SnPb2Si13 in P-42m, +1.2% biaxial strain in the (001) plane by GFN1-xTB (tight binding) → atomic volume 24.9 Å³ per atom
PtGe4 in P3121 by DFT (PBEsol) → atomic volume 17.8 Å³ per atom
Cd$_{4}$OTe$_{3}$ in P3m1 by PBEsol+D3(BJ) (remark: doubtful: it includes the strain energy of another functional's geometry) → ΔH$_{f}$ -0.26 eV/atom
C$_{8}$H$_{4}$N$_{2}$S$_{2}$ in P2$_{1}$/c, at 4 GPa by r²SCAN+D3(BJ) → minimum optical phonon frequency ω$_{min}$ at the Γ point (imaginary modes negative) 50.07 1/cm
HgCd$_{3}$Se$_{2}$Te$_{2}$ in R3m, biaxial ε$_{∥}$ = -2%, (10$\bar{1}$0) plane by PET-OMAD-S (machine-learned potential) → atomic volume 30.7 Å³ per atom
Ba$_{3}$Mn$_{2}$FeO$_{9}$ in P3m1 by MACE-MPA-0 (machine-learned potential) (remark: doubtful) → minimum optical phonon frequency ω$_{min}$ at the Γ point (imaginary modes negative) 66.57 1/cm
Ca$_{2}$PbCl$_{6}$ in P$\bar{3}$1m by PBEsol+D3(BJ) → ΔH$_{f}$ -2.24 eV/atom
Mn$_{8}$Ge in I4/mmm by DFT (r2SCAN) (remark: doubtful: a missing or small moment may come from starting with too little spin, or none) → ΔH$_{f}$ 0.42 eV/atom
Sc$_{3}$S$_{4}$ in I$\bar{4}$3d by TM (remark: doubtful: it includes the strain energy of another functional's geometry) → ΔH$_{f}$ -1.92 eV/atom
TaCoNiPt in F$\bar{4}$3m by DFT (r2SCAN) → calculated band-gap energy 0.00 eV
α-PbO in P4/nmm, +1% uniaxial strain along [100] by r²SCAN+rVV10 → atomic volume 19.8 Å³ per atom [experiment: unstrained PbO (P4/nmm): volume = 19.63 Å³/atom (78 K, diffraction)]
CaH2S2 in P-3m1, on the lattice of SrH2S2 by vdW-DF → bulk modulus 13 GPa
Hf$_{3}$Si$_{2}$ in P4/mbm by PBEsol+SOC → average DOS within approximately ±0.2 eV of the Fermi level 0.698 states/eV per atom
CdHfF$_{6}$ in R$\bar{3}$, lattice parameters set to CoHfF$_{6}$ values by DFT (r2SCAN) → calculated band-gap energy 6.46 eV
CaAgPb$_{2}$ in P4/nmm by DFT-LDA → elastic stiffness coefficient c$_{44}$ 13.11 GPa, isotropic Poisson ratio (VRH) 0.348, polycrystalline longitudinal sound velocity 2.872 km s⁻¹, aggregate shear-wave velocity V$_{S}$ 1.385 km s⁻¹, Debye temperature from elastic constants 158.7 K
SC16 gallium(III) arsenide, -4.5% [111] uniaxial strain by N12 → calculated band-gap energy 0.00 eV [experiment: unstrained GaAs (F-43m): band gap = 1.42 eV (300 K)]
Lu$_{2}$Pt$_{3}$PdGa$_{2}$ in P3m1 by hybrid DFT (HSE06) → calculated band-gap energy 0.00 eV
V$_{6}$MoFe in P4/mmm, biaxial ε$_{∥}$ = +1.6%, (001) plane by DFT (r2SCAN) → atomic volume 13.3 Å³ per atom
CdHgSi$_{2}$P$_{4}$ in I$\bar{4}$ by DFT-LDA → direction-averaged hole mass m$_{h}$ (harmonic mean) 0.238 m_e
Mg$_{3}$Cu$_{4}$Ga in I4/mmm by r²SCAN+SOC → atomic volume 14.5 Å³ per atom
Al3Te2Se2 in C2/m, +0.75% biaxial strain in the (100) plane by hybrid DFT (HSE06) → calculated band-gap energy 0.00 eV
HfZrSnS6 in R-3, on the lattice of HfTiSnS6 by PBE0 → calculated smallest valence-to-conduction band gap at the same k-point 2.660 eV
Li4RuO4 in I4/m by DFT (r2SCAN) → atomic volume 10.1 Å³ per atom
YbRuIn2 in Cmcm, on the lattice of YbNiIn2 by DFT (PBEsol) → average DOS within approximately ±0.2 eV of the Fermi level 1.421 states/eV per atom